Calculated properties

tetragonal Ba2MgO2Cl2 (#139) | HSE06 | computed band-gap energy: 4.8 eV
rhombohedral GaPCl (#166) | HSE06 | computed band-gap energy: 1.7 eV
Ce4TiO4Te4 (C2/m) | HSE06 | computed band-gap energy: 0.4 eV
orthorhombic CsCu5S3 | HSE06 | computed band-gap energy: 1.2 eV; vs lab value: band gap 1.41 eV (UV-vis diffuse reflectance)
tetragonal Ba4Zr3O10 (#139) | GW (G₀W₀@r2SCAN) | computed band-gap energy: 5.2 eV
tetragonal BaPd2Bi2 (#129) | HSE06 | computed band-gap energy: 0.0 eV
triclinic CuFeI2Cl2 (#1) | HSE06 | computed band-gap energy: 1.8 eV
tetragonal Fr3BeH5 (#140) | HSE06 | computed band-gap energy: 3.4 eV